We ran DFT-PBEsol on Pb_Al (site 2 of 2) in In₃Al₂NAs₄ [Cm, no. 8] (1 in 6) (remark: doubtful) and found that its net spin moment of the cell is 0.328 μB and its largest spin moment on one atom is 0.033 μB.

We ran DFT-PBEsol on Cu_Li in LiHg₃ [P6₃/mmc, no. 194] (under +1.2% of biaxial strain in the (0001) plane, 1 in 6) and found that its lattice constant a is 6.318 Å, its lattice constant c is 4.648 Å, its mean distance from the doped site to its 12 nearest neighbours is 3.034 Å and its change in volume per atom is -1.329 %.

When hexagonal tungsten disilicide [P6₄22, no. 181] is calculated with DFT-PBE, the volume is 13.7 Å³/atom. In experiments on WSi2 (I4/mmm), the volume is 13.48 Å³/atom (diffraction).

When Hg_In (site 3 of 3) in ordered In₁.₅Al₀.₅O₃ [R3, no. 146] (1 in 12) is calculated with DFT (r2SCAN), the substitution energy is 5.18 eV.